{"formula": "Au8Ga2Sb", "sg": "C2/m", "xc": "r2SCAN-L", "atomic volume [Å^3/atom]": 19.2}
{"formula": "Ba2Bi2O5", "sg": "Pnma", "xc": "r2SCAN meta-GGA", "atomic volume [Å^3/atom]": 21.5}
{"formula": "CaRu₂BSi₂", "sg": "P4/mmm, no. 123", "xc": "DFT-LDA", "atomic volume [Å^3/atom]": 14.4}
{"formula": "YLuO₃", "sg": "Pnma, no. 62", "xc": "MACE-MPA-0 (machine-learned potential)", "atomic volume [Å^3/atom]": 13.6}
{"formula": "CaRhPtGa2", "sg": "P4/nmm", "xc": "r2SCAN meta-GGA", "atomic volume [Å^3/atom]": 18.5}
{"formula": "ThBrCl", "sg": "P2₁/m, no. 11", "xc": "rVV10", "atomic volume [Å^3/atom]": 28.6}
{"formula": "Rb₂Cd₂OSe₂", "sg": "P1̄, no. 2", "xc": "MACE-MPA-0 (machine-learned potential)", "atomic volume [Å^3/atom]": 28.2}
{"formula": "Pt4CuGa", "sg": "C2/m", "xc": "DFT (PBEsol)", "atomic volume [Å^3/atom]": 14.2}
{"formula": "SiO₂", "sg": "R32, no. 155", "experiment": "SiO2 (P3221): volume = 12.58 Å³/atom (298 K, diffraction)", "xc": "Tersoff (force field)", "atomic volume [Å^3/atom]": 17.2}
{"formula": "Y₄Ni₆TlInGe₈", "sg": "I4̄2m, no. 121", "xc": "r2SCAN+rVV10", "atomic volume [Å^3/atom]": 17.1}
{"formula": "CaMg₅Cu₂", "sg": "Immm, no. 71", "xc": "r2SCAN meta-GGA", "atomic volume [Å^3/atom]": 21.6}
{"formula": "SrAuSn", "sg": "P6̄m2, no. 187", "experiment": "SrAuSn (Pnma): volume = 25.91 Å³/atom (diffraction)", "xc": "HSE06 hybrid DFT", "atomic volume [Å^3/atom]": 27.1}
{"formula": "TaMn2Ge", "sg": "Fm-3m", "xc": "r2SCAN+rVV10", "atomic volume [Å^3/atom]": 14.3}
{"formula": "Nb₃Co₄Ag", "sg": "C2/m, no. 12", "xc": "DFT (PBEsol)", "atomic volume [Å^3/atom]": 13.7}
{"formula": "La3InSn3", "sg": "C2/m", "xc": "PET-OMat-S (machine-learned potential)", "atomic volume [Å^3/atom]": 30.9}
{"formula": "Mg₂YAg", "sg": "Imm2, no. 44", "xc": "r2SCAN meta-GGA", "atomic volume [Å^3/atom]": 22.2}
{"formula": "Ta₃SiGe₄", "sg": "P4̄3m, no. 215", "xc": "r2SCAN meta-GGA", "atomic volume [Å^3/atom]": 24.1}
{"formula": "1T-PdSe2", "sg": "P-3m1", "experiment": "PdSe2 (Pbca): volume = 21.20 Å³/atom (diffraction)", "xc": "r2SCAN+D3(BJ)", "atomic volume [Å^3/atom]": 19.7}
{"formula": "La₄HfAs₅", "sg": "I4, no. 79", "xc": "r2SCAN meta-GGA", "atomic volume [Å^3/atom]": 27.5}
{"formula": "RbSrCl₃", "sg": "Pnma, no. 62", "xc": "PET-OMat-S (machine-learned potential)", "atomic volume [Å^3/atom]": 34.7}
{"formula": "KRbU₂O₆", "sg": "Fm3̄m, no. 225", "xc": "r2SCAN meta-GGA", "atomic volume [Å^3/atom]": 16.1}
{"formula": "NiCu4Al2", "sg": "Cm", "xc": "r2SCAN meta-GGA", "atomic volume [Å^3/atom]": 12.0}
{"formula": "Sc₅AgSeS₇", "sg": "R3m, no. 160", "xc": "N12", "atomic volume [Å^3/atom]": 21.5}
{"formula": "LaAu₂ZnAl₂", "sg": "P3̄m1, no. 164", "xc": "SevenNet-l3i5 (machine-learned potential)", "atomic volume [Å^3/atom]": 20.2}
{"formula": "WMoSSe₃", "sg": "Pm, no. 6", "xc": "rev-vdW-DF2", "atomic volume [Å^3/atom]": 19.9}
{"formula": "V₂CoNiSi₂", "sg": "R3̄m, no. 166", "xc": "r2SCAN meta-GGA", "atomic volume [Å^3/atom]": 13.5}
{"formula": "Hf₃TaSiGe", "sg": "Aem2, no. 39", "xc": "HSE06 hybrid DFT", "atomic volume [Å^3/atom]": 18.2}
{"formula": "Hf₅ZrFe₂", "sg": "Cm, no. 8", "xc": "SevenNet-0 (machine-learned potential)", "atomic volume [Å^3/atom]": 19.6}
{"formula": "In₂Al₃As₅", "sg": "Cm, no. 8", "xc": "PET-MAD-S 1.6 (machine-learned potential)", "atomic volume [Å^3/atom]": 25.0}
{"formula": "SrSnO3", "sg": "Cmcm", "experiment": "SrSnO3 (Pnma): volume = 13.13 Å³/atom (diffraction)", "xc": "rigid-ion Morse (force field)", "atomic volume [Å^3/atom]": 13.3}
{"formula": "Fe₄InAl₃", "sg": "Pmmm, no. 47", "xc": "DFT (PBEsol)", "atomic volume [Å^3/atom]": 12.4}
{"formula": "Pd₄Pt₅", "sg": "I4/mmm, no. 139", "xc": "HISS", "atomic volume [Å^3/atom]": 14.9}